Compound & Space group & Case & Method & Result & experiment \\
\hline
LaIr₂Al₃ & Cmcm, #63 & - & DFT (r2SCAN) & electronic density of states near the Fermi level (within about 0.4 eV) 0.437 states/eV per atom & - \\
Cu4O3 & I41/amd & - & DFT (r2SCAN) & electronic density of states near the Fermi level (within about 0.4 eV) 0.172 states/eV per atom; spin polarization near EF -7.52 %; highest spin moment of any atom 0.627 μB & ordered moment = 0.46 μB (for Cu, on Cu²⁺, the only magnetic site, by neutron diffraction, on a natural single crystal) \\
Mg₂Hf₂Pt₃ & R3m, #160 & lead on the magnesium site (13-fold site), 1 of 8 replaced & DFT (PBEsol) & electronic density of states near the Fermi level (within about 0.4 eV) 0.426 states/eV per atom & - \\
Mg₈RhAu₃ & C2/m, #12 & - & DFT (PBEsol) & electronic density of states near the Fermi level (within about 0.4 eV) 0.326 states/eV per atom; enthalpy of mixing ΔH_mix from the I4/mmm end members Mg₂Rh and Mg₂Au 8.878 meV per atom & - \\
FeRh₄ZnIn₂ & P4/mmm, #123 & neutral rhodium vacancy, simulation box of 32 atoms & DFT (r2SCAN) & electronic density of states near the Fermi level (within about 0.4 eV) 0.339 states/eV per atom; spin polarization near EF -24.64 %; total magnetization of the cell 17.24 μB; highest spin moment of any atom 3.485 μB & - \\
MgLa₂Ni₃Sb₄ & P4̄m2, #115 & neutral lanthanum vacancy, simulation box of 30 atoms & DFT (r2SCAN) & electronic density of states near the Fermi level (within about 0.4 eV) 0.416 states/eV per atom & - \\
ScZrN2 & P4/mmm & Sb substituting for Sc, 1 in 8 & vdW-DF-cx & electronic density of states near the Fermi level (within about 0.4 eV) 0.230 states/eV per atom & - \\
Hf₂Zr₂Al₃ & P6/mmm, #191 & - & WC & electronic density of states near the Fermi level (within about 0.4 eV) 0.590 states/eV per atom & - \\